Simulation summary

Calculations on Ti16V7SiO40 (space group P-1) with r²SCAN+U yield a calculated electronic band gap of 0.2 eV. With r²SCAN, we obtain for Nb4FeOs3Sb4 (space group P-43m) a calculated electronic band gap of 0.4 eV. Calculations on CaCu2Te2 (space group R-3m) with HSE yield a calculated electronic band gap of 1.2 eV. Calculations on ScGeAsO6 (space group P312) with r²SCAN+rVV10 yield a calculated electronic band gap of 4.1 eV. With HSE06+D3, we obtain for LiCu2SbS4 (space group I-42m) a calculated electronic band gap of 1.5 eV. With r²SCAN, we obtain for Mg5SnV12O36 (space group C2/m) (spin-restricted) a calculated electronic band gap of 1.1 eV. Calculations on LaBiO2Te (space group I4mm) with G0W0 with spin-orbit coupling yield a calculated electronic band gap of 1.3 eV. Calculations on Cu2Nb4O11 (space group P1) with HSE yield a calculated electronic band gap of 1.8 eV. With HSE, we obtain for AuInO2 (space group R-3m) a calculated electronic band gap of 1.1 eV. Calculations on Pb17BiTi6O36 (space group Cm) with r²SCAN+rVV10 yield a calculated electronic band gap of 0.6 eV. With DD-r²SCANH with spin-orbit coupling, we obtain for lithium tellurate (space group P4122) a calculated electronic band gap of 6.2 eV. Calculations on Zn2(C2H8N2)(HPO3)2 (space group P21/c) with HSE yield a calculated electronic band gap of 7.0 eV. Calculations on NiZnAs (space group P4/nmm) with r²SCAN yield a calculated electronic band gap of 0.0 eV. With r²SCAN, we obtain for CaHf3N4 (space group P63/mmc) a calculated electronic band gap of 0.0 eV. With HSE, we obtain for PbGe2O5 (space group P21/c) a calculated electronic band gap of 4.2 eV. With HSE, we obtain for Pt3SbP5 (space group P3) a calculated electronic band gap of 1.2 eV. Calculations on selenium dioxide (space group Pmc21) with HSE yield a calculated electronic band gap of 5.2 eV. With HSE, we obtain for Na3GeTeSe2 (space group P21/c) a calculated electronic band gap of 2.6 eV. With HSE, we obtain for Si5C5H2 (space group P3m1) a calculated electronic band gap of 2.9 eV. Calculations on Na11CuSi12O12N12 (space group P1) with HSE yield a calculated electronic band gap of 4.3 eV. Calculations on AlTi15O32 (space group I-4m2) with HSE yield a calculated electronic band gap of 0.5 eV. When InTe (I4/mcm) is measured, the band gap is 0.22 eV (polycrystal, optical absorption). With HSE, we obtain for InTe (space group R3m) a calculated electronic band gap of 1.0 eV. With HSE, we obtain for vanadyl arsenate (space group Pnma) a calculated electronic band gap of 3.6 eV. Calculations on BaAg2SiTe4 (space group I222) with HSE06 with spin-orbit coupling yield a calculated electronic band gap of 0.6 eV. Calculations on Ca2ErTaO6 (space group Pc) with r²SCAN (remark: 4f levels left out) yield a calculated electronic band gap of 5.0 eV. With r²SCANh, we obtain for Cu24As7S32I (space group Cm) a calculated electronic band gap of 0.8 eV. With HSE, we obtain for Ga2Ge2O7 (space group P2/m) a calculated electronic band gap of 3.8 eV. With HSE, we obtain for Rb2GdScO4 (space group Pc) a calculated electronic band gap of 4.5 eV. With DD-RSH-CAM with spin-orbit coupling, we obtain for Tl3AgI4 (space group Pmmn) a calculated electronic band gap of 3.0 eV. With r²SCAN+rVV10, we obtain for ZrTiMo2O10 (space group P-1) a calculated electronic band gap of 2.4 eV. Calculations on Sr2SnGeS4 (space group Cm) with DD-r²SCANH with spin-orbit coupling yield a calculated electronic band gap of 1.7 eV. Calculations on BaTiSb2 (space group I-42d) with HSE06+D3 yield a calculated electronic band gap of 0.2 eV.